Calculated properties

[PBEsol] RuIr3B (P3m1): lowest plasma frequency of any direction = 4.07 eV, highest plasma frequency of any direction = 8.01 eV, root-mean-square Fermi velocity = 5.90 10⁵ m/s, resistivity times mean free path = 6.2 10⁻¹⁶ Ω m², resistivity times mean free path, along the best axis = 4.8 10⁻¹⁶ Ω m², resistivity times mean free path, along the worst axis = 16.2 10⁻¹⁶ Ω m²
[PBEsol] potassium metagermanate (K2GeO3) (#36): largest longitudinal piezoelectric stress coefficient = 0.27 C/m², largest longitudinal piezoelectric strain coefficient = 5.2 pC/N, largest longitudinal piezoelectric voltage coefficient = 82.2 mV m/N, largest piezoelectric shear coefficient = 7.5 pC/N, hydrostatic piezoelectric coefficient = 0.7 pC/N, largest coupling of a longitudinal thickness vibration = 1.4 %
[r²SCAN] Ti2MoH2 (I4/mmm): density = 6.09 g/cm³, energy above competing phases = 65 meV/atom, cohesive energy = 4.24 eV/atom, states at Fermi level = 0.63 per eV per atom
[r²SCAN+rVV10] KCu2TaS4 (potassium copper tantalum sulfide) (#40): density = 4.32 g/cm³, energy above competing phases = -8 meV/atom, cohesive energy = 4.71 eV/atom
[r²SCAN] Sc-Ru compound ScRu2 (#194): formation energy = -0.4 eV per atom
[DD-r²SCANH with spin-orbit coupling] AsNaS2 (#14): calculated band gap = 2.5 eV [expt.: band gap = 2.23 eV]
[r²SCAN] Zr-V-Ga compound ZrVGa (#63): spin polarisation of the current, negative for the minority spin = 0.0 %
[r²SCAN] As4S3Te3 (#4): static dielectric constant = 11
[r²SCAN] AsBaHO3 (#11): formation energy = -2.0 eV per atom
[r²SCAN] BrN2SmTh (#156) (remark: 4f levels left out): calculated least direct gap = 1.96 eV
[r²SCAN+rVV10] Na2CdSe2 (P3m1): calculated band gap = 1.1 eV
[r²SCAN] RbScSi (rubidium scandium silicide) (#129): density = 2.76 g/cm³, energy above competing phases = 235 meV/atom, cohesive energy = 3.49 eV/atom